Calculated properties

crystal, space group, system, method, remark, result, lab value
Al2GaPAs2, "P3m1, #156", -, HSE06, -, theoretical smallest valence-to-conduction band gap at the same k-point 2.279 eV, -
zircon-type ZrSiO4, -, -1% biaxial strain parallel to (110), PBEsol, -, theoretical smallest valence-to-conduction band gap at the same k-point 4.946 eV, -
MgZnS2, R3m, -, r2SCAN, -, theoretical smallest valence-to-conduction band gap at the same k-point 3.040 eV, -
ordered Mg0.5Zn0.5O, "P-6m2, #187", +2.4% strain applied along the [1-100] axis, CAM-B3LYP, -, theoretical smallest valence-to-conduction band gap at the same k-point 6.834 eV, "Mg0.5Zn0.5O (alloy, P63mc): band gap = 4.5 eV (film)"
HfSi2C3, "Imm2, #44", -, HSE06, -, theoretical smallest valence-to-conduction band gap at the same k-point 1.224 eV; direction-averaged hole mass m_h (harmonic mean) 0.906 m₀, -
ZrGeO4, Cmmm, +0.75% biaxial strain in the (001) plane, r2SCAN, -, theoretical smallest valence-to-conduction band gap at the same k-point 1.918 eV, -
beta-indium monoselenide, "P63/mmc, #194", -0.5% strain applied along the [11-20] axis, HSE06+D3, -, theoretical smallest valence-to-conduction band gap at the same k-point 1.308 eV, "unstrained InSe (P63/mmc): band gap = 1.34 eV (single crystal, 17 K, optical absorption edge)"
ordered Ge0.125Si0.875, "P3m1, #156", -1% biaxial strain parallel to (10-10), LDA, doubtful: the gap is so narrow that the bands may be crossed or inverted, theoretical smallest valence-to-conduction band gap at the same k-point 0.682 eV, -
Sr2AsBr, R-3m, "+3.6% biaxial strain in the (0001) plane, other dimensions held", r2SCAN, -, theoretical smallest valence-to-conduction band gap at the same k-point 1.780 eV, -
SnZnLi2S3Se, "P1, #1", -, HSEsol, -, theoretical smallest valence-to-conduction band gap at the same k-point 3.102 eV; direction-averaged hole mass m_h (harmonic mean) 0.572 m₀, -
In3Al2P4Sb, R3m, +4.5% biaxial strain in the (0001) plane, HSE06, -, theoretical smallest valence-to-conduction band gap at the same k-point 0.297 eV; strain energy E_s 41.92 meV per atom; average of the two in-plane principal stresses (tension taken as positive) 5.543 GPa, -
Hf2N2S, "P-3m1, #164", under 6 GPa pressure, HSEsol, -, theoretical smallest valence-to-conduction band gap at the same k-point 2.909 eV, -
Li2NaSb, "R3m, #160", -, HSE06, -, theoretical smallest valence-to-conduction band gap at the same k-point 1.097 eV, -
ordered In0.2Ga0.8P0.6As0.4, "I-4m2, #119", -, B1WC, -, theoretical smallest valence-to-conduction band gap at the same k-point 1.643 eV, -
YCsS2, "R-3m, #166", in the CsLaS2 lattice, HSE06, -, theoretical smallest valence-to-conduction band gap at the same k-point 3.714 eV, -
Cd4Zn3Te7, R3m, -, revPBE0+SOC, -, theoretical smallest valence-to-conduction band gap at the same k-point 2.056 eV, -
Cs3TeH, "Pm-3m, #221", -, SG4, -, theoretical smallest valence-to-conduction band gap at the same k-point 2.182 eV, -
hafnium germanate, "Pmn21, #31", in the HfZrO4 lattice, HSE06, -, theoretical smallest valence-to-conduction band gap at the same k-point 2.830 eV, -
dimagnesium carbide, "Fm-3m, #225", "(110) biaxial strain, ε_∥ = +2.25%, ε_⊥ = 0", HSE06, -, theoretical smallest valence-to-conduction band gap at the same k-point 1.929 eV, -
ordered In0.4Al0.6P0.8Sb0.2, "R3m, #160", -, HSE06, -, theoretical smallest valence-to-conduction band gap at the same k-point 1.259 eV, -
ZnCu2Cl4, "I-42m, #121", -, PBEsol, -, theoretical smallest valence-to-conduction band gap at the same k-point 1.321 eV, -
ordered In2Sb0.5As2.5, "Imm2, #44", in the In4GaAs5 lattice, HSE06, -, theoretical smallest valence-to-conduction band gap at the same k-point 0.659 eV, -
Sr3Ti2ZrO9, P-3m1, -2.4% biaxial strain in the (0001) plane, GW (G0W0@HSE06), -, theoretical smallest valence-to-conduction band gap at the same k-point 4.500 eV, -
silicon dioxide, "Ibam, #72", -1.2% strain applied along the [100] axis, HSE06, -, theoretical smallest valence-to-conduction band gap at the same k-point 7.840 eV, "unstrained SiO2 (P42/mnm): optical gap = 8.75 eV (single crystal, 290 K, optical absorption threshold)"